Calculated properties

Calculations on Al8CoY2 (space group P4/mmm) with DFT-r2SCAN yield a mean atomic volume of 17.8 Å3/atom.
Calculations on LiK2AsS4 (space group Fddd) with r²SCAN+rVV10 yield a ΔE_hull of 68 meV atom⁻¹, a cohesive energy E_c of 3.32 eV per atom and a ρ_calc of 2.27 g/cm3.
With DFT-r2SCAN, we obtain for AlZrSc2 (space group I4/mmm) an electronic density of states at the Fermi level N(E_F) of 1.06 per eV per atom.
Calculations on AlCoCa2O5 (space group P1) with r²SCAN+U yield a single-crystal elastic constant C11 of 238 GPa, a single-crystal elastic constant C12 of 87.7 GPa, a single-crystal elastic constant C13 of 90.1 GPa, a single-crystal elastic constant C22 of 233 GPa, a single-crystal elastic constant C23 of 111 GPa and a single-crystal elastic constant C33 of 203 GPa.
Calculations on MnIF2 (space group C2/m) with r²SCAN+U+rVV10 yield a Mn-site μ_spin magnitude (incl. SOC) of 4.27 μB and a total spin magnetization with SOC of 5.00 μB per formula unit.
With DFT-r2SCAN, we obtain for ZrSc2La (space group Pmmm) an average Bader volume per La atom of 32.1 Å^3, an average Bader volume per Sc atom of 19.7 Å^3 and an average Bader volume per Zr atom of 36.6 Å^3.
With DFT-r2SCAN, we obtain for the 193Ir Mössbauer spectrum of IrCuSrO5 (space group C2/c) an Ir Mössbauer isomer shift with respect to iridium metal of 0.63 mm/s.
Calculations on BiSr2Fr2Sb (space group P4mm) with r²SCAN+rVV10 shifted to the HSE06 gap yield a RI at 589 nm (polarization ⊥ c) of 3.27 and a refractive index along the c axis at 589 nm of 3.66.
With DFT-r2SCAN, we obtain for EuSi2 (space group I41/amd) a mean atomic volume of 20.8 Å3/atom. Experimentally, EuSi2 (P6/mmm) has a volume of 21.24 Å³/atom (diffraction).
Calculations on Np2PuO6 (space group Immm) with DFT-HSE06 yield a calculated E_g^dir of 2.31 eV.
Calculations on Al4ZnNi2Ti (space group I4/mmm) with DFT-r2SCAN yield an unscreened plasma frequency of 3.90 eV, an rms Fermi velocity ⟨v_F²⟩^(1/2) of 3.93 ×10⁵ m/s, an interconnect figure of merit ρλ of 14.1 ×10⁻¹⁶ Ω m², a plasma frequency along the direction where it is lowest of 3.33 eV, a max. plasma freq. of 4.15 eV and a ρ_0λ along the best axis of 12.1 ×10⁻¹⁶ Ω m².
Calculations on RaHf(PO4)2 (space group C2/m) with r²SCAN with spin–orbit coupling yield a valence-band spin splitting Δ_v of 0.00 meV, a valence-band spin-splitting coefficient α of 0.00 eV Å, a magnitude of the conduction-band spin splitting of 0.00 meV and a conduction band spin splitting parameter α_c of 0.00 eV Å.
With DFT-r2SCAN, we obtain for CrMoW (space group I4mm) a tungsten 5d density of states at the Fermi energy per eV per tungsten atom of 0.36, a molybdenum 4d density of states at the Fermi energy per eV per molybdenum atom of 0.43 and a chromium 3d density of states at the Fermi energy per eV per chromium atom of 0.55.
With DFT-r2SCAN, we obtain for SrZn2As2O8 (space group P21/c) an average Bader volume per Sr atom of 18.0 Å^3, an average Bader volume per Zn atom of 11.0 Å^3, an average Bader volume per As atom of 7.9 Å^3 and an average Bader volume per O atom of 17.0 Å^3.
With DFT-r2SCAN, we obtain for PtYSr2O6 (space group P21/c) an average Bader volume per Sr atom of 16.6 Å^3, an average Bader volume per Y atom of 11.8 Å^3, an average Bader volume per Pt atom of 11.5 Å^3 and an average Bader volume per O atom of 13.6 Å^3.
With r²SCAN+rVV10, we obtain for BeSb2F12 (space group P1) an effective mass of electrons of 0.90 m_e.
Calculations on ordered Ba0.5Sr0.5In3 (space group P-6m2) with DFT-r2SCAN yield an unscreened plasma frequency of 4.03 eV, an rms Fermi velocity ⟨v_F²⟩^(1/2) of 6.10 ×10⁵ m/s, an interconnect figure of merit ρλ of 19.6 ×10⁻¹⁶ Ω m², a plasma frequency along the direction where it is lowest of 3.49 eV, a max. plasma freq. of 4.95 eV and a ρ_0λ along the best axis of 13.9 ×10⁻¹⁶ Ω m².
With DFT-r2SCAN, we obtain for Al4AuRhY2 (space group Amm2) an average Bader volume per Y atom of 15.9 Å^3, an average Bader volume per Rh atom of 33.2 Å^3, an average Bader volume per Au atom of 34.4 Å^3 and an average Bader volume per Al atom of 13.5 Å^3.
With r²SCAN+U+rVV10, we obtain for ScCrO2Br2 (space group Pmm2) a ΔE_hull of 58 meV atom⁻¹ and a ρ_calc of 4.26 g/cm3.
With DFT-r2SCAN, we obtain for SnAgPd14 (space group P4/mmm) a mean atomic volume of 15.3 Å3/atom.
With DFT-r2SCAN, we obtain for AgCs2F4 (space group I4/mmm) a d_NN(Ag–F) of 2.14 Å and a d_NN(Cs–F) of 3.00 Å.
Calculations on Nb5Ba16N19 (space group P-1) with DFT-r2SCAN yield a Ba 5p PDOS per atom integrated over occupied states of 5.9, an occupied Ba 5p band centre relative to the VBM of -12.32 eV, a Nb 4d PDOS per atom integrated over occupied states of 3.4, an occupied Nb 4d band centre relative to the VBM of -2.38 eV, a N 2p PDOS per atom integrated over occupied states of 4.4 and an occupied N 2p band centre relative to the VBM of -1.39 eV.
With DFT-r2SCAN, we obtain for Fe5Al2SiB2 (space group Pm) a heat of formation of -0.20 eV per atom.
With r²SCAN+U, we obtain for Ca2FeAl2Si4BO16 (space group P-1) an avg. Bader charge (Ca) of 1.64 e, an avg. Bader charge (Fe) of 1.99 e, an avg. Bader charge (Al) of 2.60 e, an avg. Bader charge (Si) of 3.33 e, an avg. Bader charge (B) of 2.44 e and an avg. Bader charge (O) of -1.64 e.
Calculations on Cu2Se3S (space group Pm) with DFT-r2SCAN yield an average interband ε₂ between 800 and 2500 nm of 11.
With DFT-r2SCAN, we obtain for Ru2SrRbO8 (space group C2/m) an avg. Bader charge (Rb) of 0.91 e, an avg. Bader charge (Sr) of 1.70 e, an avg. Bader charge (Ru) of 2.19 e and an avg. Bader charge (O) of -0.87 e.
Calculations on Fr3Na(O2)4 (space group I-42m) with DFT-r2SCAN yield an average Bader volume per Fr atom of 40.5 Å^3, an average Bader volume per Na atom of 9.0 Å^3 and an average Bader volume per O atom of 17.5 Å^3.
Calculations on Y5ScN6 (space group C2/m) with DFT-r2SCAN yield a pressure coefficient of the band gap dE_g/dP of -9.8 meV/GPa, a calculated volume deformation potential of the band gap a_V of 1.70 eV, a calculated dE_g^dir/d ln V of 2.49 eV and a bulk modulus (K) of 174 GPa.
Calculations on ordered SrGe0.5Si0.5 (space group P21/m) with DFT-r2SCAN yield an electronic density of states at the Fermi level N(E_F) of 0.28 per eV per atom.
With r²SCAN+U+rVV10, we obtain for MnCuCl6 (space group C2/m) a copper site moment of -0.57 μB and a manganese site moment of 3.16 μB.
With DFT-HSE06, we obtain for K2F13 (space group P-1) a calculated E_g^dir of 3.98 eV.
Calculations on Eu2GdUO6 (space group Fm-3m) with r²SCAN+U yield a net magnetization of 1.55 T.